DFT results

hybrid DFT (HSE06) gives the (100) surface of ZrNi2Al5 (I4/mmm) (8.0 Å film) a calculated electronic band gap of 0.00 eV.
r2SCAN+SOC gives neutral Sc on the La site in LaScAgGa (F-43m, no. 216) (32-atom supercell, referenced to the pure elements) an energy of formation of -0.20 eV.
hybrid DFT (HSE06) predicts that W at the Sc position in Mg6LaSc (P4/mmm, no. 123) (1/4 substitution) has a density of states N(E) averaged over approximately E_F ± 0.4 eV of 0.482 states/eV per atom.
DFT-PBEsol gives the (100) surface of Cs2MgCl4 (I4/mmm) (12.6 Å film) a γ_surf of 0.20 J m⁻².
hybrid DFT (HSE06) predicts that a neutral P-site vacancy in Ba5Al5P (P-6m2, no. 187) (44-atom host supercell) has a density of states N(E) averaged over approximately E_F ± 0.4 eV of 0.358 states/eV per atom.
DFT (r2SCAN) predicts that a neutral Ba-site vacancy (site 1 of 2) in Ba3Sc2NbO9 (P-3m1, no. 164) (30-atom host supercell) has an average outward movement of the atoms coordinating the defect site of 0.041 Å and a maximum host-atom displacement Δr_max of 0.114 Å.
DFT-PBEsol predicts that a neutral La vacancy in LaTi2Ir2 (I4/mmm) (25-atom cell, from the pure elements) has an energy of formation of 4.14 eV.
hybrid DFT (HSE06) gives a neutral F-site vacancy (next to 1 Ag, 1 F and 2 Ni) in Ni2AgZnF8 (Cmmm, no. 65) (24-atom supercell, referenced to the pure elements) (remark: not the ground state; doubtful: it includes the strain energy of another functional's geometry) an energy of formation of 2.24 eV.
DFT-PBEsol predicts that neutral Ni on the Zn site (site 1 of 5) in Y2NiZn7 (P-4m2, no. 115) (30-atom host supercell) has a density of states N(E) averaged over approximately E_F ± 0.4 eV of 0.600 states/eV per atom.
BEEF-vdW gives Ru2B3 (P6_3/mmc, no. 194) a density of states N(E) averaged over approximately E_F ± 0.4 eV of 0.210 states/eV per atom.
hybrid DFT (HSE06) predicts that Co at the Nb position in monoclinic YNbO4 (1/4 substitution) (remark: doubtful) has a calculated widest gap in the density of states around E_F of 1.686 eV. In the lab, undoped YNbO4 (monoclinic fergusonite, C2/c) shows a band gap of 4.55 eV (powder, UV-vis diffuse reflectance).
DFT-PBEsol gives Bi at the Te position in PdTe2 (Pa-3, no. 205) (1/16 substitution) a calculated E_LUMO − E_HOMO of 0.000 eV.
DFT (r2SCAN) gives a (11-20)-oriented VCoSi surface (R-3m, no. 166) (7.5 Å thin film) (remark: doubtful) an average nearest-neighbor distance of 2.272 Å, a film thickness (nucleus to nucleus) of 5.875 Å and a shortest interatomic distance of 2.214 Å.
SevenNet-l3i5 (machine-learned potential) predicts that PtPd3Cu3 (R-3) (remark: without LO-TO splitting) has a highest phonon wavenumber at q = 0 (without LO–TO splitting) of 230 cm^-1.
DFT (r2SCAN) gives V4CrCo (P4/mmm) a calculated electronic band gap of 0.00 eV.
DFT-PBEsol gives CaVGe3 (P6_3/mmc, no. 194) a lowest zone-center optical phonon frequency (negative if imaginary) of 84.96 cm^-1.
DFT-PBEsol predicts that TiMn2Co6As6 (R-3, no. 148) has a net magnetization of 0.40 Bohr magnetons per atom.
HLE17 gives Fe8RuSi15 (I4mm, no. 107) a density of states N(E) averaged over approximately E_F ± 0.4 eV of 0.427 states/eV per atom.
mBEEF gives Te at the P position in ordered In0.75Ga0.25P0.25Sb0.75 (R3m, no. 160) (1/4 substitution) a density of states N(E) averaged over approximately E_F ± 0.4 eV of 0.129 states/eV per atom.
HISS+SOC gives the (100) surface of Bi2O2Se (C2/c) (16.5 Å film) a conduction band minimum below the vacuum level of 3.02 eV.
PBE0-1/3 predicts that ordered Cd0.375Zn0.625S0.625Se0.375 (Pm, no. 6) has a calculated widest gap in the density of states around E_F of 3.370 eV and a calculated E_LUMO − E_HOMO of 3.370 eV.
DFT-PBEsol gives Hf4Ta4Mn3Ru5 (P-43m, no. 215) a density of states N(E) averaged over approximately E_F ± 0.4 eV of 0.482 states/eV per atom, a highest Γ-point phonon frequency of the simulation cell of 248.1 cm^-1 and a ΔH_mix relative to HfTaMn2 (Fm-3m) and HfTaRu2 (Fm-3m) of -46.66 meV per atom.
r2SCAN+D3(BJ) predicts that ordered Cd0.2Zn0.8S (Imm2, no. 44) has a formation enthalpy of -0.99 eV per atom.
r2SCAN+D3(BJ)-ATM gives the (100) surface of Y8RuCu2 (C2/m) (8.1 Å film) a calculated electronic band gap of 0.00 eV.